First-principles data

Q: What does HSE06 give for Ag₂Cu₃Al₂ in #12 (uniaxial strain ε = -3% along [001])?
A: The atomic volume is 14.3 Å3/atom.

Task: estimate the r²SCAN result for Pd₅Pb₇ in #107.
Answer: atomic volume 23.3 Å3/atom

Task: estimate the r²SCAN result for Pb₃SeTe₂ in #71.
Answer: atomic volume 33.1 Å3/atom

Task: estimate the r²SCAN result for Cu₂HgGeSe₃Te in #8.
Answer: atomic volume 24.5 Å3/atom

Task: estimate the EAM (force field) result for MoPt3 in P4/mmm.
Answer: atomic volume 15.3 Å3/atom

Q: What does HSE06 give for NbRuAl in Cmcm?
A: The atomic volume is 15.6 Å3/atom.

Q: What does HSE06 give for GaAlS₂Se in #8?
A: The atomic volume is 23.4 Å3/atom.

Task: estimate the PBEsol result for GaGe₂Sb in #122.
Answer: atomic volume 25.9 Å3/atom

Q: What does r²SCAN give for BaTiTa₂O₈ in #164?
A: The atomic volume is 17.0 Å3/atom.

Task: estimate the PET-OMAD-S (machine-learned potential) result for Mg₂SiSe₄ in #227 (P = 1.5 GPa).
Answer: atomic volume 21.5 Å3/atom

Q: What does PBEsol give for lanthanum indium oxide in #194?
A: The atomic volume is 15.5 Å3/atom.
As measured, LaInO3 (Pnma) has a volume of 13.97 Å³/atom (295 K, diffraction).

Q: What does LDA give for ordered Ga₀.₅In₀.₅S in #160?
A: The atomic volume is 19.3 Å3/atom.

Task: estimate the PET-MAD-S 1.6 (machine-learned potential) result for AuAlSe2 in P42/m.
Answer: atomic volume 28.8 Å3/atom

Task: estimate the HSE06 result for SrVAsO₆ in #149.
Answer: atomic volume 12.6 Å3/atom

Task: estimate the PBE0+SOC result for InAlGaAs₂Sb in #8.
Answer: atomic volume 26.7 Å3/atom

Task: estimate the HISS result for stannite copper zinc tin selenide (under biaxial strain of +1% in the (110) plane).
Answer: atomic volume 23.4 Å3/atom
Experiment gives unstrained Cu2ZnSnSe4 (I-42m) a volume of 22.93 Å³/atom (diffraction).